Simulation summary

Hf₂ZrGeSi₂N₈ (#5), uniaxial [010] strain of +2%, laterally clamped
functional: PET-OMAD-S (machine-learned potential)
E_strained − E_unstrained: 3.943 meV atom⁻¹
uniaxial stress (tension positive): 5.246 GPa

titanium aluminum carbide Ti₄Al₃C₆ (#194)
functional: MACE-MPA-0 (machine-learned potential)
elastic constant C44: 143.1 GPa
Hill-averaged Poisson ratio: 0.245
polycrystalline longitudinal sound velocity: 10.04 km s⁻¹
polycrystalline transverse sound velocity: 5.837 km s⁻¹
elastic Debye temperature θD: 873.4 K

HfGeO4 (Cmmm), on the lattice of TiGeO4
functional: PBEsol
calculated band gap: 1.9 eV

calcium silicide CaSi₂ (#164), using the BaSi₂ cell parameters
functional: PET-OMat-S (machine-learned potential)
remark: without LO-TO splitting
ω_max(Γ): 347 cm-1
experimental value: unstrained CaSi2 (layered Zintl phase, R-3m): highest zone-centre phonon = 415 cm⁻¹ (powder, Raman spectroscopy)

Pb2ZrSnO6 (I4mm)
functional: PBEsol
calculated smallest direct gap: 2.610 eV

K₂PbClF₆ (#225), P = 0.5 GPa
functional: rev-vdW-DF2
near-Fermi-level density of states (DOS, window half-width ≈ 0.2 eV): 0.882 states/eV per atom

lead cadmium sulfide Pb₃CdS₄ (#166), (0001) in-plane biaxial strain of +1%
functional: PBE
V/N: 26 Å³ per atom

In₄Sb₃Bi (#25), +1.5% shear, axes [010] and [001]
functional: PBE
E_strained − E_unstrained: 0.568 meV atom⁻¹
shear stress component: 0.324 GPa

barium lead hafnium oxide BaPbHf₂O₆ (#123), (001) in-plane biaxial strain of -4.5%
functional: PBEsol
V/N: 13 Å³ per atom

Au₃Cu intermetallic (#221)
functional: r2SCAN
frequency of the lowest Γ-point optical mode (negative values denote imaginary frequencies): 80.13 cm-1

NaBiF₂Br₂ (#99), (001) in-plane biaxial strain of -1%
functional: PBE
strain perpendicular to the (001) plane: 1.527 %

chalcopyrite AgAlTe₂, (001) in-plane biaxial strain of +1.5%
functional: SCAN
conduction-band effective mass: 0.12 m0